| formula | symmetry | case | theory | remark | result | experiment |
|---|---|---|---|---|---|---|
| BaIn2Te4 | Cccm, No. 66 | - | r²SCAN | - | magnetic moment 0.00 μB per atom | - |
| LiAu2Ga | Fm-3m, No. 225 | - | r²SCAN | - | volume 15.5 Å³ per atom | - |
| Rb2HfI6 | P-3m1, No. 164 | - | r2SCAN+rVV10 | - | density 4.93 g/cm³; energy above competing phases 28 meV/atom; cohesive energy 3.26 eV/atom | - |
| rock-salt TbTe | - | - | r²SCAN | - | volume 29.3 Å³ per atom | volume 28.89 Å³/atom (diffraction) |
| Na2ZnGeSe4 | Pc, No. 7 | - | r2SCAN+rVV10 | - | formation energy -0.85 eV per atom | - |
| NaInTe2 | R-3m, No. 166 | - | derived from perturbation theory for the dielectric response (r2SCAN) | - | largest principal refractive index 3.14; mean Born charge of In 3.59 e | - |
| Ti5Al2C3 | R-3m, No. 166 | - | r²SCAN | - | volume 13.2 Å³ per atom | - |
| Mg9AgSi5 | I-4, No. 82 | - | linear response in r2SCAN | - | electron-phonon coupling λ 0.20 | - |
| Li3Mg3GaPb2 | P-62m, No. 189 | - | r²SCAN | - | calculated band gap 0.00 eV | - |
| CaPdSn | Pnma, No. 62 | - | r²SCAN | - | spin polarisation of the current, negative for the minority spin 0.0 %; ratio of the highest to the lowest plasma frequency 1.28 | - |
| Ir3PtB | P3m1, No. 156 | - | r²SCAN | - | formation energy -0.02 eV per atom | - |
| InF3 | R-3c, No. 167 | - | HSE06 | without LO-TO splitting | highest zone-center phonon 618 cm⁻¹ | - |
| K2Ta2O5 | P42/mmc | - | r²SCAN | - | magnetic moment 0.00 μB per atom | - |
| Zr2RuAu | Fm-3m, No. 225 | - | the learned potential PET-MAD, at its own relaxed structure and not DFT's | - | volume in a learned potential, at its own relaxed structure 18.86 Å³ per atom; formation energy in a learned potential, at its own relaxed structures -0.492 eV per atom; energy above rivals in a learned potential, at its own relaxed structures 185 meV per atom | - |
| MgGa2As2S4 | P-3m1, No. 164 | - | r2SCAN+rVV10 | - | magnetic moment 0.00 μB per atom | - |
| SrGa2Cl8 | I-4, No. 82 | - | r2SCAN+rVV10 | - | volume 26.5 Å³ per atom | - |
| CaPt3Al2 | P6/mmm, No. 191 | - | PBE | - | volume 18.0 Å³ per atom | - |
| ordered Rb0.5Na0.5NbO3 | R3m, No. 160 | - | r2SCAN, static, by perturbation theory | - | powder-averaged static d 16.13 pm/V; largest static d for like polarisations 20.75 pm/V | - |
| Th2SnTe | Fm-3m, No. 225 | - | r²SCAN | - | volume 29.3 Å³ per atom | - |
| ordered Na1.5Li0.5BeF4 | P2_1/c, No. 14 | - | r²SCAN | without LO-TO splitting | highest zone-center phonon 981 cm⁻¹ | - |
| BaMgSi | Pnma | - | HSE06 | - | formation energy -0.40 eV per atom | - |
| Rb4Pt2In | R-3m, No. 166 | - | r2SCAN+rVV10 | - | magnetic moment 0.00 μB per atom | - |
| Mg4AlB | P6/mmm, No. 191 | - | PBE | - | magnetic moment 0.00 μB per atom | - |
| TlVO2F2 | Amm2, No. 38 | - | r²SCAN | without LO-TO splitting | highest zone-center phonon 889 cm⁻¹ | - |
| Ta2MoS6 | P3m1, No. 156 | - | r²SCAN | - | width of the hyperbolic range of photon energy 0.40 eV; chroma C* 8; redness a* 0.00; yellowness b* -8; least plasma energy over polarisations 0.15 eV; share of sunlight that a flat surface absorbs 65 % | - |
| Na5CaSnSb | P-6m2 | - | G0W0 with spin-orbit coupling | - | calculated band gap 0.78 eV | - |
| Sc2(CN2)3 | P6_3/mcm, No. 193 | gap: HSE06, wavelength: 589, thickness: 500 | r2SCAN with independent particles and HSE06's gap | - | spread of the onset of absorption between polarisations 0.27 eV; absorption coefficient at 589 nm 0.00 per μm; limiting solar efficiency of a film 500 nm thick 0.0 %; electronic permittivity by independent particles 4.14; Abbe number 16.8 | - |
| CaMgBr4 | R-3m, No. 166 | - | r²SCAN | - | electronic permittivity by r2SCAN 3.14 | - |
| KBaP | P-62m, No. 189 | - | HSE06 | - | calculated least direct gap 1.31 eV | - |
| CsNiP | Cmcm | - | r2SCAN+rVV10 | - | volume 29.6 Å³ per atom | - |
| YRu3Si2 | P6/mmm, No. 191 | - | r²SCAN | - | formation energy -0.69 eV per atom | - |
| CaIrN | P42/mmc | - | r2SCAN+rVV10 | - | share of sunlight that a flat surface absorbs 37 %; plasmonic quality −ε1/ε2 at 633 nm 0.78; reflectance at 633 nm 59 % | - |